Task: estimate the revPBE result for trigonal ordered In0.5Al0.5N (P3m1) (ε_biax = -0.5% in the (0001) plane).
Answer: average volume per atom 13.5 Å³ per atom

Q: What does r2SCAN give for monoclinic ordered Cd0.75Zn0.25Se (Pm)?
A: The me* is 0.10 mₑ.

Task: estimate the PBEsol result for cubic Au5Ca (F-43m) (ε_biax = -2% in the (111) plane).
Answer: D(E) averaged from about 0.2 eV below to about 0.2 eV above EF 0.334 states/eV per atom, E_strained − E_unstrained 10.73 meV/atom and ⟨σ∥⟩ (tension positive) -4.550 GPa

Q: What does RPBE give for tetragonal Al2NP (P-4m2)?
A: The lowest ω_opt(Γ) (< 0 if imaginary) is 207.8 cm^-1.

Q: What does PET-OMAD-S (machine-learned potential) give for orthorhombic HfNbSi4 (Amm2) (remark: without LO-TO splitting)?
A: The highest Γ-point phonon frequency is 446 cm^-1.

Q: What does LDA give for TaTiN2 (P-6)?
A: The D(E) averaged from about 0.4 eV below to about 0.4 eV above EF is 0.357 states/eV per atom.

Q: What does PET-MAD-S 1.6 (machine-learned potential) give for rhombohedral Cs4F12PdPt (R-3m)?
A: The bulk elastic modulus is 18 GPa.

Q: What does WC give for cubic stannous selenide (F-43m) (remark: doubtful: it includes the strain energy of another functional's geometry)?
A: The relative energy (rocksalt phase = 0) is 373.7 meV/atom.

Q: What does PBE give for tetragonal europium disilicide (I4_1/amd)?
A: The maximum spin magnetic moment on a single atom is 6.468 μB.

Task: estimate the GW (G0W0 from PBE) result for cubic calcium fluoride hydride (F-43m).
Answer: calculated min. direct gap 8.490 eV

Task: estimate the CHGNet 0.3.0 (machine-learned potential) result for Mn3Fe3Ge2 (P-6m2) (-3% uniaxial strain along [0001]).
Answer: E_strained − E_unstrained 3.285 meV/atom and axial stress under uniaxial loading (tensile positive) -2.936 GPa

Task: estimate the PBEsol result for tetragonal BaCaNb2O6 (P4/mmm) (ε_biax = -0.75% in the (110) plane).
Answer: out-of-plane strain normal to (110) 0.711 %

Q: What does HSE06 give for a nanosheet of diantimony tritelluride?
A: The calculated band gap is 1.06 eV.

Q: What does PET-OMAD-S (machine-learned potential) give for Al2PAs (Cc)?
A: The bulk elastic modulus is 76 GPa.

Q: What does r2SCAN give for hexagonal BaS3Sn (P6_3/mmc)?
A: The calculated band gap is 0.75 eV.

Task: estimate the RPBE result for orthorhombic Ge2PbTi (Pmm2) (in the unit cell of PbSiGe2).
Answer: D(E) averaged from about 0.2 eV below to about 0.2 eV above EF 0.555 states/eV per atom and average Fermi velocity 2.535 10⁵ m/s

Task: estimate the PBE0 result for ZnNi3O4 (R-3m).
Answer: maximum spin magnetic moment on a single atom 1.654 μB

Task: estimate the PBEsol result for monoclinic C5GeSi4Sn2 (Pm).
Answer: D(E) averaged from about 0.4 eV below to about 0.4 eV above EF 0.087 states/eV per atom

Q: What does PBEsol give for tetragonal indium orthovanadate (P-42_1m)?
A: The calculated band gap is 0.83 eV.

Q: What does HSE06 give for trigonal Al4SSeTe2 (P3m1)?
A: The calculated band gap is 1.56 eV.

Task: estimate the r2SCAN result for cubic CHgRu3 (Pm-3m) (-3% strain along [110], no Poisson relaxation).
Answer: D(E) averaged from about 0.2 eV below to about 0.2 eV above EF 0.624 states/eV per atom

Task: estimate the LDA result for Sb (Pm-3m) (at 2 GPa) (remark: doubtful).
Answer: D(E) averaged from about 0.2 eV below to about 0.2 eV above EF 0.454 states/eV per atom

Q: What does r2SCAN give for tetragonal Ge2MnO7Sr2 (P-42_1m)?
A: The magnetization M is 0.00 μB per atom.

Task: estimate the r2SCAN+rVV10 result for cubic BiLiPdRh (F-43m).
Answer: calculated band gap 0.00 eV

Q: What does PBE give for trigonal BaO8Sc2Si2 (P-3c1)?
A: The density is 3.073 g/cm3, the ⟨dNN⟩ is 1.777 Å, the lattice parameter a is 5.557 Å, the c-axis length is 16.62 Å and the mean bond length between the Ba site and its 6 nearest neighbours is 2.813 Å.

Q: What does r2SCAN give for HfTiN (Pmn21) (+1.6% uniaxial strain along [010])?
A: The distance from N to its farthest first-shell neighbor is 2.230 Å and the mean transverse strain ε_trans is -0.646 %.

Q: What does PET-MAD-S 1.6+D3(BJ) (machine-learned potential) give for rhombohedral ordered In0.5Ga0.5Se (R3m) (ε_biax = +2% in the (0001) plane, all other strains zero)?
A: The lowest ω_opt(Γ) (< 0 if imaginary) is 45.27 cm^-1.

Task: estimate the r2SCAN result for hexagonal As2Cd4Se (P-6m2).
Answer: density 5.429 g/cm3, lattice parameter a 4.571 Å, c-axis length 11.47 Å and mean first-shell distance ⟨R⟩ for the Cd site 2.681 Å

Task: estimate the LDA+U result for cubic FeO6Pb2Ta (Fm-3m) (remark: not the ground state).
Answer: magnetization M 0.50 μB per atom

Q: What does RPBE give for hexagonal aluminium nitride (P6_3/mmc) (starting prototype: NiAs)?
A: The energy relative to wurtzite is 332.0 meV/atom.

Q: What does PET-OMAD-S (machine-learned potential) give for zinc-blende gallium monophosphide (F-43m) (remark: without LO-TO splitting)?
A: The highest Γ-point phonon frequency is 348 cm^-1.
Experimentally, it has a highest zone-centre phonon of 367.3 cm⁻¹ (zinc blende, 300 K, Raman scattering).

Q: What does PBE give for trigonal Ge2Sn (P3m1)?
A: The average volume per atom is 27.9 Å³ per atom.